WSTe, 2D form, bilayer, 180° twist, S on top of W
functional: HSE06@PBE
remark: doubtful: the smearing may have much effect on the result
calculated band-gap energy: 0.6 eV

Mg2TeSe [P4/mmm], 1 + 1 superlattice
functional: DFT (PBE)
calculated band-gap energy: 0.7 eV

AgAuNi2Pd2Sn2 [P3m1], 2 + 2 superlattice
functional: DFT-LDA
calculated band-gap energy: 0.0 eV

AlPtCoNb [No. 47]
functional: DFT (PBEsol)
calculated band-gap energy: 0.0 eV

tetragonal WO3 [No. 129]
functional: GW (G0W0 from PBE)
calculated band-gap energy: 1.2 eV
experiment: WO3 (monoclinic): band gap = 2.6 eV (approximate value)

AlGaN2 [P3m1], 1 + 1 superlattice
functional: HSE06@PBE
calculated band-gap energy: 4.0 eV

K2TeCl6 [No. 225]
functional: r2SCAN meta-GGA
calculated band-gap energy: 2.7 eV

Ga3InAs2SbP [No. 6], 1/1 superlattice
functional: r2SCAN meta-GGA
calculated band-gap energy: 0.0 eV

Ga2AsP [P-4m2], 3 + 3 superlattice
functional: GW (G0W0 from PBE)
calculated band-gap energy: 1.6 eV
experiment: Ga2AsP (alloy, F-43m): band gap = 2.0 eV (300 K)

ScGaS3, sheet, two layers, parallel, S over a deeper S
functional: DFT-LDA
calculated band-gap energy: 0.0 eV

Zn2SeS [No. 156], 4/4 superlattice
functional: DFT (PBE)
calculated band-gap energy: 1.7 eV

GaInTe2, 2D form, 180°-twisted bilayer with Te in the hollow position
functional: HSE06@PBE
calculated band-gap energy: 1.3 eV